Computed values

Calculations on Pd3Fe (C2/m) with DFT (PBEsol) yield a mean bond length between the Pd site and its 12 nearest neighbours of 2.709 Å.
Calculations on tetragonal ordered Mg0.8Zn0.2O (I4/m, no. 87) (+2% biaxial strain in (001), no Poisson relaxation) with DFT (PBEsol) yield a CBM effective mass of 0.31 mₑ.
With WC, we obtain for tetragonal Cd2ZnS2Se (I-4m2, no. 119) a volume of 23.7 Å^3/atom.
With rev-vdW-DF2, we obtain for orthorhombic Ca2ZnF6 (Immm, no. 71) (remark: doubtful: it includes the strain energy of another functional's geometry) a formation energy per atom of -3.41 eV per atom.
Calculations on hexagonal ordered W0.5Mo0.5S2 (P-6m2, no. 187) with rev-vdW-DF2 (remark: doubtful: two programs disagree under rev-vdW-DF2) yield a hole effective mass (harmonic mean over directions) of 0.735 mₑ.
Calculations on cubic perovskite LaTiO3 (-1.2% isotropic strain within the (001) plane) with r2SCAN+rVV10 yield a near-Fermi-level density of states (DOS, window half-width ≈ 0.2 eV) of 0.391 states/eV per atom, an elastic strain energy of 3.944 meV atom⁻¹ and an average in-plane stress (σxx + σyy)/2 (tensile > 0) of -4.523 GPa.
With DFT-LDA, we obtain for WCrO6 (P21/m) (+2% biaxial strain in the (001) plane) a computed bandgap energy of 1.08 eV.
With MACE-MPA-0 (machine-learned potential), we obtain for tetragonal Cd3STe2 (I-4m2, no. 119) a formation energy per atom of -0.52 eV per atom.
With AM05, we obtain for In2GaAl2P5 (Cm) a hole effective mass (harmonic mean over directions) of 0.246 mₑ.
Calculations on rhombohedral V2Te3 (R-3, no. 148) (-2% isotropic strain within the (0001) plane) with DFT (PBE) yield a volume of 24.6 Å^3/atom.
Calculations on MgZn2O3 (Imm2) (+1.6% biaxial strain in the (001) plane) with DFT (PBEsol) yield a computed Eg (direct) of 1.444 eV. In experiments on MgZn2O3 (alloy, P63mc), the band gap is 3.99 eV (film, optical transmission).
Calculations on RuCoSi2 (P21) with MACE-MPA-0 (machine-learned potential) yield a bulk modulus of 217 GPa.